We ran LDA on luzonite-type Ga0.75Al0.25As and found that its volume is 22.3 Å³/atom.

When LaIn3 (space group Pm-3m) is calculated with vdW-DF-C09, the volume is 26.4 Å³/atom.

When α-GeTe is calculated with PBE, the volume is 28.1 Å³/atom. When GeTe (Fm-3m) is measured, the volume is 27.27 Å³/atom (diffraction).

We ran LDA on YMg (space group R-3m) and found that its volume is 25.5 Å³/atom. Measurements on YMg (Pm-3m) find a volume of 27.37 Å³/atom (diffraction).

When CaAl2Si2-type BaCd2As2 (space group P-3m1) is calculated with PBEsol, the volume is 26.7 Å³/atom.

When α-alane (AlH3) (under biaxial strain of +1% in the (10-10) plane) is calculated with MACE-MPA-0 (machine-learned potential), the volume is 9.1 Å³/atom. When unstrained AlH3 (Pnnm) is measured, the volume is 9.52 Å³/atom (293 K, diffraction).

When CsCl-type RhMg is calculated with LDA, the volume is 14.2 Å³/atom. Experimentally, it has a volume of 14.88 Å³/atom (diffraction).

When ordered In0.5Al0.5N (space group R-3m) is calculated with SCAN, the volume is 10.4 Å³/atom.